Calculated properties

| compound | symmetry | case | theory | result | experiment |
|---|---|---|---|---|---|
| Sc3SiSe2 | C2/m | C2/m order | r²SCAN | D(E) averaged from about 0.4 eV below to about 0.4 eV above EF 0.347 states/eV per atom; energy difference ΔE with respect to the C2/c ordered configuration 0.820 meV per atom | - |
| Ca2Ni4AgP3 | P-4m2 | - | PET-OMat-S (machine-learned potential) | VRH shear modulus G 31.72 GPa; Young's modulus (Voigt–Reuss–Hill average) 86.93 GPa; C11 161.4 GPa; C12 63.83 GPa; C13 98.39 GPa; C33 172.8 GPa | - |
| dhcp aluminum | P63/mmc | +2.25% biaxial strain in the (0001) plane | EAM (force field) | lowest optical phonon frequency at Γ (imaginary shown as negative) 80.78 1/cm | - |
| Sc4LiAg3 | P4/mmm | - | GGA-PBEsol | mean atomic volume 20 Å³/atom | - |
| ScRh4In3 | R-3m | +2.25% shear strain between [1-100] and [0001] | HSEsol | calculated band-gap energy 0.0 eV | - |
| PaRu2In | Fm-3m | -1.6% biaxial strain in the (001) plane | PET-MAD-S 1.6 (machine-learned potential) | mean atomic volume 18 Å³/atom | - |
| HgAl4As4S | R3m | - | GGA-PBEsol | effective mass of electrons 0.11 m_e | - |
| NaBa3Ta2O9 | P-3m1 | - | GGA-PBEsol | mean atomic volume 14 Å³/atom | - |
| calcium pyrotantalate | Fd-3m | - | r²SCAN | mean atomic volume 13 Å³/atom | volume 12.67 Å³/atom (diffraction) |
| Ti2Rh2GaAl | P-6m2 | - | rev-vdW-DF2 | mean atomic volume 15 Å³/atom | - |
| Rh2In2Sn | P-3m1 | - | HSE06 | ΔEf -0.6 eV per atom | - |
| Pd2Pt2Si | Cmmm | on the lattice of Ni2Pd2Si | GGA-PBEsol | D(E) averaged from about 0.2 eV below to about 0.2 eV above EF 0.430 states/eV per atom | - |